{"compound": "AlGa3P2As2", "space_group": "Fmm2, orthorhombic", "system": "+3.6% shear, axes [010] and [001]", "method": "PBEsol", "remark": "doubtful", "⟨ε∞⟩": 11.17, "polarization-averaged long-wavelength refractive index": 3.341}
{"compound": "silver zinc aluminum selenide AgZnAlSe3", "space_group": "P1, triclinic", "method": "PET-MAD-S 1.6 (machine-learned potential)", "atomic volume [Å3/atom]": 24}
{"compound": "Sn2K2TeSe5", "space_group": "P1, triclinic", "method": "r2SCAN", "density ρ [g/cm3]": 4.043, "mean nearest-neighbor separation [Å]": 2.713, "lattice constant a [Å]": 7.111, "unit-cell edge length b [Å]": 7.609, "c lattice constant [Å]": 7.855, "mean distance d_avg of the 2 nearest atoms from the Te site [Å]": 2.691}
{"compound": "magnesium cadmium tin oxide MgCd3Sn2O8", "space_group": "R-3m, rhombohedral", "method": "TASK", "remark": "doubtful", "hole eff. mass (directional harmonic avg.) [m₀]": 2.321}
{"compound": "Ti3ZrB2S2", "space_group": "P3m1, trigonal", "method": "SevenNet-0 (machine-learned potential)", "Voigt–Reuss–Hill shear modulus [GPa]": 69.29, "E_Hill [GPa]": 182.1, "elastic tensor component C11 [GPa]": 230.3, "elastic tensor component C12 [GPa]": 132.3, "elastic tensor component C13 [GPa]": 121.8, "elastic tensor component C33 [GPa]": 257.6}
{"compound": "SrCuBi", "space_group": "P-6m2", "method": "r2SCAN", "lattice constant a [Å]": 4.577, "c lattice constant [Å]": 4.642, "density ρ [g/cm3]": 7.099, "mean nearest-neighbor separation [Å]": 2.934}
{"compound": "copper indium gallium telluride Cu3InGa2Te6", "space_group": "Cm, monoclinic", "method": "LDA", "remark": "doubtful: it includes the strain energy of another functional's geometry", "ΔHf [eV per atom]": -0.2}
{"compound": "FePtPdCu intermetallic", "space_group": "F222, orthorhombic", "method": "r2SCAN+rVV10", "computed electronic band gap [eV]": 0.0}
{"compound": "MgSbO2F", "space_group": "P21/m, monoclinic", "system": "+2% uniaxial strain parallel to [001]", "method": "HSE06", "computed direct band gap [eV]": 4.839}
{"compound": "ordered Mg0.5Zn0.5Au", "space_group": "P4/mmm, tetragonal", "method": "r2SCAN", "ΔHf [eV per atom]": -0.4}
{"compound": "B33 NiTi", "space_group": "Cmcm", "system": "-1.5% biaxial strain in the (001) plane", "method": "r2SCAN", "lattice constant a [Å]": 2.854, "unit-cell edge length b [Å]": 9.233, "c lattice constant [Å]": 4.046, "density ρ [g/cm3]": 6.639, "mean nearest-neighbor separation [Å]": 2.511, "minimum distance from Ni to its nearest neighbors [Å]": 2.511, "experiment": "unstrained NiTi (austenite, Pm-3m): density = 6.45 g/cm³"}
{"compound": "CaF2", "space_group": "Fm-3m", "method": "HSE06", "atomic volume [Å3/atom]": 14, "experiment": "volume = 13.59 Å³/atom (diffraction)"}